First-principles data

[RPBE] PbSi (space group Pm3̄m) (remark: doubtful: it includes the strain energy of another functional's geometry): relative energy vs. the I4̄m2 polymorph = 47.09 meV/atom
[LDA] C40 CrSi₂: average volume per atom = 11.4 Å3/atom [expt.: volume 12.02 Å³/atom (diffraction)]
[rVV10] WTe₃O₁₂ (space group Pmm2): crystal density = 6.369 g/cm^3, mean nearest-neighbor separation = 1.897 Å, a = 3.803 Å, length of lattice vector b = 3.863 Å, cell length c = 13.46 Å, average Te-site bond length (5 nearest neighbors) = 1.973 Å
[PBE0@PBE] In4Ga3AlN8 (space group Pm), +4.5% shear strain between [001] and [010]: theoretical minimum direct band gap = 2.013 eV
[EAM (force field)] TiTaMo6 (space group P4/mmm), +2% uniaxial strain along [100]: total energy per atom referenced to zero strain = 5.467 meV/atom, σ_uniaxial (tensile > 0) = 5.512 GPa
[PBE] CdZnO2 (space group P3m1): average volume per atom = 14.7 Å3/atom
[MS2] zinc-blende ZnS (space group F-43m), +1% biaxial strain in the (111) plane, other dimensions held: total energy per atom referenced to zero strain = 1.727 meV/atom, ⟨σ∥⟩ (tension positive) = 1.815 GPa
[r2SCAN] PbBi₂NiO₆ (space group R3): CBM effective mass = 1.12 mₑ
[PW91] Li (space group Fm3̄m), +3% equibiaxial strain in (111), other strain components zero: electronic density of states near the Fermi level (within about 0.2 eV) = 0.502 states/eV per atom, average Fermi velocity = 8.032 10⁵ m/s, total energy per atom referenced to zero strain = 3.989 meV/atom, ⟨σ∥⟩ (tension positive) = 0.954 GPa
[PET-OMAD-S (machine-learned potential)] Sn₃Ag₂Au (space group Fmm2), uniaxial strain ε = -3% along [100]: total energy per atom referenced to zero strain = 3.214 meV/atom, σ_uniaxial (tensile > 0) = -1.658 GPa
[r2SCAN] AlB2-type TiB₂ (space group P6/mmm): average volume per atom = 8.5 Å3/atom [expt.: volume 8.59 Å³/atom (diffraction)]
[MACE-MPA-0 (machine-learned potential)] Ir₅Ru (space group C2/m), uniaxial strain ε = -2.4% along [001]: total energy per atom referenced to zero strain = 17.18 meV/atom, σ_uniaxial (tensile > 0) = -16.24 GPa
[PBE] γ-WO₃, uniaxial strain ε = +1.6% along [001] (remark: doubtful: the cells may differ in a second way, such as a distortion that only some of them made, so their differences needn't come from the stated change): hole effective mass mh* harmonically averaged over directions = 1.674 mₑ, total energy per atom referenced to zero strain = 1.372 meV/atom, σ_uniaxial (tensile > 0) = 1.706 GPa
[LDA] SnSi₁₁ (space group P3m1): formation energy from the elements = 0.06 eV/atom
[r2SCAN] body-centered tetragonal Sn (space group I4/mmm): average volume per atom = 27.3 Å3/atom [expt.: volume 29.51 Å³/atom (diffraction)]
[MACE-MPA-0 (machine-learned potential)] Zn2GeSiN4 (space group P21), -1.5% biaxial strain in the (001) plane: total energy per atom referenced to zero strain = 5.428 meV/atom, ⟨σ∥⟩ (tension positive) = -5.185 GPa
[PET-OMAD-S+D3(BJ) (machine-learned potential)] Si₅C₄Ge (space group I4̄), (001) in-plane biaxial strain of +1%: min. optical phonon freq. at Γ (imag. as negative) = 231.6 cm-1
[PBEsol] hcp Rh (space group P6₃/mmc), uniaxial strain ε = +1.6% along [112̄0]: average volume per atom = 13.8 Å3/atom [expt.: unstrained Rh (Fm-3m): volume 13.75 Å³/atom (diffraction)]
[LDA] MoO₂ (space group P3̄m1): theoretical energy gap = 0.00 eV
[PBE] MnCl₃, sheet, keeping the TiCl₃ lattice: mean nearest-neighbor separation = 2.378 Å, z_max − z_min of the atomic positions = 2.740 Å, average Mn-site bond length (6 nearest neighbors) = 2.378 Å
[LAK] Cd₃Se₂Te (space group Immm) (remark: doubtful: it includes the strain energy of another functional's geometry): formation energy from the elements = -0.50 eV/atom
[PBEsol] Li₂Si₂O₅ (space group Ccc2), (001) in-plane biaxial strain of +3%: a = 6.008 Å, length of lattice vector b = 15.13 Å, cell length c = 4.709 Å, crystal density = 2.328 g/cm^3, mean nearest-neighbor separation = 1.702 Å, minimum first-shell distance around Si = 1.603 Å [expt.: Li2Si2O5 (Ccc2): a = 5.82, b = 14.625, c = 4.781 Å (powder, transmission XRD in a capillary, on the paper's own axes); unstrained Li2Si2O5 (orthorhombic, Ccc2): density 2.454 g/cm³]
[rigid-ion Morse (force field)] ZnMgO₂ (space group Cm), (010) in-plane biaxial strain of -1%: total energy per atom referenced to zero strain = 0.901 meV/atom, ⟨σ∥⟩ (tension positive) = -1.179 GPa
[PBE] SnSiO₄ (space group C2), P = 3 GPa (remark: doubtful): hole effective mass mh* harmonically averaged over directions = 5.865 mₑ
[GFN1-xTB (tight binding)] GeSi₃ (space group P4̄m2) (remark: without LO-TO splitting): maximum zone-center phonon frequency (no LO-TO splitting) = 436 cm-1 [expt.: Si0.75Ge0.25 (diamond-type random alloy, Fd-3m): highest zone-centre phonon 502 cm⁻¹ (film, 300 K, Raman scattering)]
[PET-OMAD-S (machine-learned potential)] Pt₇Cu (space group Fm3̄m), uniaxial strain ε = +1% along [110]: total energy per atom referenced to zero strain = 0.838 meV/atom, σ_uniaxial (tensile > 0) = 1.728 GPa
[PBE+U] GdAl3C3 (space group P63/mmc): formation energy from the elements = -0.24 eV/atom
[PBE] Sc₂Y₂La₂O₉ (space group P3m1), keeping the La₂Y₂Lu₂O₉ lattice (remark: doubtful): hole effective mass mh* harmonically averaged over directions = 5.319 mₑ
[PBE+D3(BJ)] InSbTe₃, sheet, biaxial in-plane strain ε = +1.6%: total energy per atom referenced to zero strain = 3.076 meV/atom, average in-plane stress σ2D (+ tensile, − compressive) = 1.132 N/m
[SevenNet-l3i5 (machine-learned potential)] YLuTa2O8 (space group P2): formation energy from the elements = -3.27 eV/atom
[PBE] GeSiO₄ (space group Cmmm), uniaxial strain ε = +2% along [010]: average volume per atom = 9.0 Å3/atom
[PBE] SiC (space group P3m1), (0001) in-plane biaxial strain of +1.5%: min. optical phonon freq. at Γ (imag. as negative) = 164.7 cm-1, average ε∞ = 7.159 [expt.: unstrained SiC (F-43m): electronic permittivity 6.52]